Computed values

HgZn$_{5}$Sc$_{2}$ (Amm2, orthorhombic); DFT (r2SCAN); average volume per atom 17.1 A^3/atom
Ga$_{2}$BeTe$_{4}$ (I-4, tetragonal), biaxially strained by +1% in the (001) plane; DFT (r2SCAN); average volume per atom 29.2 A^3/atom
Y2Mn3FeSi4 (P-4m2); SevenNet-l3i5 (machine-learned potential); average volume per atom 15.6 A^3/atom
ZrRuSi (Imm2); DFT-PBEsol; average volume per atom 16.2 A^3/atom [experiment: ZrRuSi (P-62m): volume 15.78 Å³/atom (diffraction)]
BiH$_{3}$ (Ama2, orthorhombic); CHGNet 0.3.0+D3(BJ) (machine-learned potential) (remark: doubtful: it relaxed to a cell whose proportions differ from the given one's by over 8%); average volume per atom 12.5 A^3/atom
InHg$_{2}$NaS$_{4}$ (Cm, monoclinic); PET-MAD-S 1.6 (machine-learned potential); average volume per atom 26.5 A^3/atom
LaP (Pm-3m, cubic); DFT-PBEsol; average volume per atom 23.1 A^3/atom [experiment: LaP (Fm-3m): volume 27.18 Å³/atom (diffraction)]
Mn$_{2}$ClI$_{5}$ (Amm2, orthorhombic); r2SCAN+rVV10; average volume per atom 33.1 A^3/atom
C7H8O2Te (P-1); r2SCAN+D3(BJ); average volume per atom 10.6 A^3/atom
Sn$_{2}$Cd$_{2}$AsSb$_{3}$ (C2, monoclinic), biaxially strained by -2.25% in the (100) plane; DFT-PBEsol; average volume per atom 32.0 A^3/atom
GaYI$_{2}$Cl$_{2}$ (P-1, triclinic), biaxially strained by +2% in the (001) plane; r2SCAN+rVV10; average volume per atom 35.8 A^3/atom
CO$_{2}$ (P4$_{2}$/mnm, tetragonal), pressurized to 2 GPa; PET-MAD-S 1.6+D3(BJ) (machine-learned potential); average volume per atom 12.3 A^3/atom [experiment: CO2 (Pa-3) at ambient pressure: volume 14.82 Å³/atom (150 K, diffraction)]
Zr$_{3}$N (P6$_{3}$22, hexagonal); DFT-PBEsol; average volume per atom 17.7 A^3/atom
C$_{2}$H$_{18}$CdN$_{2}$O$_{12}$S$_{2}$ (P-1, triclinic); HSE06+D3; average volume per atom 8.8 A^3/atom [experiment: volume 9.09 Å³/atom (293 K, diffraction)]
W$_{5}$Cr$_{2}$ (C2/m, monoclinic), biaxially strained by +2.4% in the (010) plane; SevenNet-l3i5 (machine-learned potential); average volume per atom 15.1 A^3/atom
Ag$_{2}$KPCl$_{6}$ (R3, rhombohedral), biaxially strained by +3% in the (0001) plane; MACE-MPA-0 (machine-learned potential); average volume per atom 32.3 A^3/atom
Al$_{12}$Pt$_{3}$Co (P4/mmm, tetragonal), biaxially strained by -0.75% in the (001) plane; PET-MAD-S 1.6 (machine-learned potential); average volume per atom 14.1 A^3/atom
CuMoTi$_{6}$ (Pmmm, orthorhombic); DFT (r2SCAN); average volume per atom 16.1 A^3/atom
PtGaNb$_{6}$ (Pm-3, cubic); SevenNet-0 (machine-learned potential); average volume per atom 17.6 A^3/atom
KLiWO4 (I-4); WC; average volume per atom 19.3 A^3/atom
Mo3CAs (Cmcm), +1% biaxial strain in the (001) plane; r2SCAN+SOC; average volume per atom 13.8 A^3/atom
Si$_{3}$Ge$_{5}$ (R3m, rhombohedral), biaxially strained by +3% in the (0001) plane; GFN1-xTB (tight binding); average volume per atom 24.4 A^3/atom
CrBiBr$_{6}$ (C2, monoclinic); rVV10; average volume per atom 31.5 A^3/atom
GaFe$_{6}$Ge (P4/mmm, tetragonal), biaxially strained by +3% in the (001) plane; rSCAN; average volume per atom 12.3 A^3/atom
fcc Ar (Fm-3m), at 4 GPa; HSE06+D3; average volume per atom 27.2 A^3/atom
BiGa$_{2}$Ir$_{4}$Nb$_{4}$Sb (I-4, tetragonal); DFT (r2SCAN); average volume per atom 19.2 A^3/atom
SrMnBi2 (I-4m2), at 6 GPa; hybrid DFT (HSE06); average volume per atom 27.0 A^3/atom [experiment: SrMnBi2 (I4/mmm) at ambient pressure: volume 30.32 Å³/atom (diffraction)]
AuCaP (I-4m2, tetragonal); PET-OMat-S (machine-learned potential); average volume per atom 21.7 A^3/atom [experiment: AuCaP (P63/mmc): volume 20.47 Å³/atom (diffraction)]
CrAgTeF$_{2}$ (P4/mmm, tetragonal), FM configuration; DFT (LDA); average volume per atom 16.6 A^3/atom
NiPt$_{2}$Pd$_{3}$Fe$_{2}$ (Amm2, orthorhombic), [010] axis strained uniaxially by -4.5%; SOGGA; average volume per atom 13.1 A^3/atom
Cd$_{2}$STe (I-42d, tetragonal); DFT (r2SCAN); average volume per atom 30.0 A^3/atom
NpBr$_{3}$ (P6$_{3}$/m, hexagonal), biaxially strained by +1.6% in the (0001) plane; CHGNet 0.3.0 (machine-learned potential) (remark: doubtful: it relaxed to a cell whose proportions differ from the given one's by over 8%); average volume per atom 33.3 A^3/atom [experiment: unstrained NpBr3 (P63/m): volume 29.73 Å³/atom (diffraction)]